VSn$_{2}$S$_{6}$ [R$\bar{3}$, No. 148]; HSE06+D3(BJ); calculated band gap E$_{g}$ 0.0 eV
B$_{4}$CO$_{4}$, (110)-oriented film, about 12 Å thick (on the ordered crystal's own axes); DFT-HSE06; calculated band gap E$_{g}$ 5.7 eV
(010) Rb$_{2}$ZrCl$_{4}$Br$_{2}$ surface [C2/m, No. 12], 10.9 Å film; DFT-HSE06; calculated band gap E$_{g}$ 4.5 eV [expt.: bulk Rb2ZrCl4Br2 (alloy, Fm-3m): optical gap 3.78 eV (optical band gap)]
SnSSe [P6$_{3}$mc, No. 186], nanosheet, 3 layers; PBE0@PBE; calculated band gap E$_{g}$ 1.8 eV [expt.: SnSSe (alloy, P-3m1): band gap 1.59 eV (nanostructure, diffuse reflectance)]
zinc cyanamide (ZnCN$_{2}$) [I$\bar{4}$2d, No. 122], (110) facet, 15.5 Å film; DFT-HSE06; calculated band gap E$_{g}$ 4.4 eV [expt.: bulk ZnCN2 (I-42d): band gap 4.32 eV (indirect gap)]
(11$\bar{2}$0) AlBAs$_{2}$ surface [R3m, No. 160], 5.5 Å film; TASK; calculated band gap E$_{g}$ 0.0 eV
(11$\bar{2}$0) GdCd$_{2}$ surface [P6/mmm, No. 191], 9.8 Å film; DFT-HSE06; calculated band gap E$_{g}$ 0.0 eV
VCuAl, (001)-oriented film, about 8 Å thick, with Mn for the outermost Cu; DFT-PBEsol; calculated band gap E$_{g}$ 0.0 eV